Simulation summary

When hexagonal Na3P is calculated with HSEsol, the calculated band gap Eg is 1.07 eV. We ran GGA-PBEsol on GaAlNP (Cm) (remark: doubtful: the gap is so narrow that the bands may be crossed or inverted) and found that its calculated band gap Eg is 0.09 eV. When NbP (P63/mmc) (started as wurtzite) is calculated with PW91, the calculated band gap Eg is 0.00 eV. When NbP (I41md) is measured, the band gap is 0 eV (a metal, no gap). When rutile-type O2Si is calculated with GW (G0W0 from LDA), the calculated band gap Eg is 8.01 eV. When O2Si (P42/mnm) is measured, the optical gap is 8.75 eV (single crystal, 290 K, optical absorption threshold). When MnSnCl6 (R3) is calculated with r²SCAN, the calculated band gap Eg is 1.80 eV. We ran LAK on CaCuOTe (Pmmm) and found that its calculated band gap Eg is 0.00 eV. When BN (P-6m2) is calculated with GW (G0W0 from PBE), the calculated band gap Eg is 6.04 eV. Experimentally, BN (P-6m2) has an optical gap of 6.04 eV (deep-UV cryogenic micro-photoluminescence of the exciton). When InAlP2 (P-4m2) (+2% uniaxial strain along [001], other dimensions held) is calculated with GGA-PBEsol, the calculated band gap Eg is 1.47 eV. When In0.5Al0.5P (zincblende random alloy, F-43m) is measured, the smallest direct gap is 2.6 eV (film, low-temperature optical absorption). We ran HSE06@PBE on orthorhombic GeO8Si3 (Immm, orthorhombic) (under biaxial strain of +1.5% in the (010) plane) and found that its calculated band gap Eg is 5.40 eV. We ran GGA-PBE on orthorhombic Al13CdCo2 (Amm2, orthorhombic) (under biaxial strain of -1% in the (001) plane) and found that its calculated band gap Eg is 0.00 eV. We ran GW (G0W0 from PBEsol) on rhombohedral Al3As3GaSb (R3m, rhombohedral) and found that its calculated band gap Eg is 1.14 eV. We ran HSE06@PBE on rhombohedral HfMg2O6Si (R3, rhombohedral) and found that its calculated band gap Eg is 6.66 eV. When orthorhombic MoS6Se2W3 (Imm2, orthorhombic) (under biaxial strain of -1% in the (010) plane) is calculated with PBE+D3(BJ), the calculated band gap Eg is 0.84 eV. When hexagonal O2Ti (P6_222, hexagonal) is calculated with vdW-DF2, the calculated band gap Eg is 3.40 eV. As measured, O2Ti (phase not stated) has a band gap of 3.2 eV. We ran GGA-PBEsol on RhTe (P63mc) and found that its calculated band gap Eg is 0.00 eV. When orthorhombic GeO4Zr (Cmmm, orthorhombic) is calculated with GW (G0W0 from PBE), the calculated band gap Eg is 3.02 eV.